Simulation summary

In the lab, WS2 (R3m) shows a volume of 17.74 Å³/atom (diffraction). According to rev-vdW-DF2, 3R-WS2 (space group R3m) has a volume of 18.0 Å³/atom.